vdW-DF-cx gives In5PN2Sb2 (#12) a cell volume per atom of 21 Å^3/atom. TM predicts that AuGeAs2 (C2/m) has a cell volume per atom of 19 Å^3/atom. PET-OMat-S (machine-learned potential) predicts that rock-salt AlSb has a cell volume per atom of 24 Å^3/atom. Experiment gives AlSb (F-43m) a volume of 28.86 Å³/atom (diffraction). PET-MAD-S 1.6 (machine-learned potential) gives LaYAgCu (#99) a cell volume per atom of 24 Å^3/atom. GGA-PBEsol gives ordered CsSnTe2.5S0.5 (#1) a cell volume per atom of 39 Å^3/atom. optB86b-vdW predicts that Rh2In2Sn (#164) has a cell volume per atom of 19 Å^3/atom. BLYP predicts that Nb2GaP (#166) has a cell volume per atom of 18 Å^3/atom. AM05 predicts that Nb3Co2Cu (#164) has a cell volume per atom of 14 Å^3/atom. r²SCAN gives NiAs-type TiAs (#194) (pressurized to 8 GPa) a cell volume per atom of 17 Å^3/atom. SevenNet-l3i5+D3(BJ) (machine-learned potential) gives Ca2CdI6 (#12) a cell volume per atom of 38 Å^3/atom. PET-OMat-S (machine-learned potential) predicts that YNiSb (F-43m) has a cell volume per atom of 21 Å^3/atom. In experiments on it, the volume is 20.96 Å³/atom (diffraction). vdW-DF-cx predicts that ordered ZrSe1.5Te0.5 (#156) has a cell volume per atom of 26 Å^3/atom. HISS predicts that PbO2 (#58) (pressurized to 1.5 GPa) has a cell volume per atom of 13 Å^3/atom. Measurements on PbO2 (P42/mnm) at ambient pressure find a volume of 13.87 Å³/atom (diffraction). GGA-PBEsol gives Ba3P2O2Se6 (#164) a cell volume per atom of 27 Å^3/atom. r²SCAN predicts that Al2CO (#115) has a cell volume per atom of 11 Å^3/atom. PET-OMAD-S (machine-learned potential) predicts that MgCu (#63) has a cell volume per atom of 16 Å^3/atom. optB88-vdW gives Rb2Li2GeO4 (#12) a cell volume per atom of 13 Å^3/atom. GGA-PBEsol gives Mg2SiO4 (#122) (pressurized to 1.5 GPa) a cell volume per atom of 11 Å^3/atom. Experiment gives Mg2SiO4 (Pnma) at ambient pressure a volume of 10.37 Å³/atom (diffraction). HSE gives YSc5Se3S3 (#8) a cell volume per atom of 19 Å^3/atom. GGA-PBEsol predicts that Lu6As2PSb3 (#12) has a cell volume per atom of 24 Å^3/atom. r2SCANh+SOC predicts that SrSe3 (Pc) has a cell volume per atom of 29 Å^3/atom. HSE gives BaGaAlSe4 (#125) (biaxially strained by -1.5% in the (001) plane) a cell volume per atom of 29 Å^3/atom. GGA-PBEsol gives Mo3Ru (#123) a cell volume per atom of 15 Å^3/atom. r2SCAN+rVV10 predicts that CaRhPtO6 (P312) has a cell volume per atom of 13 Å^3/atom. GGA-PBEsol predicts that LiZn2ScSe4 (I-42m) (at 1 GPa) has a cell volume per atom of 23 Å^3/atom. HSE gives TiAu4Al3 (#123) a cell volume per atom of 16 Å^3/atom. r2SCAN+rVV10 gives Rh7Ga (#225) a cell volume per atom of 14 Å^3/atom. GGA-PBEsol gives Bi2O2Te (I4/mmm) (+0.8% biaxial strain in the (001) plane) a cell volume per atom of 20 Å^3/atom. SevenNet-l3i5 (machine-learned potential) gives Pd2AgAu (#10) a cell volume per atom of 17 Å^3/atom. r²SCAN gives ordered Sn0.25Si0.25Ge0.5 (#31) a cell volume per atom of 25 Å^3/atom. PET-MAD-S 1.6+D3(BJ) (machine-learned potential) predicts that CsMgH2F (#123) has a cell volume per atom of 15 Å^3/atom. vdW-DF3-opt2 predicts that CdZn2SeTe2 (#119) has a cell volume per atom of 29 Å^3/atom.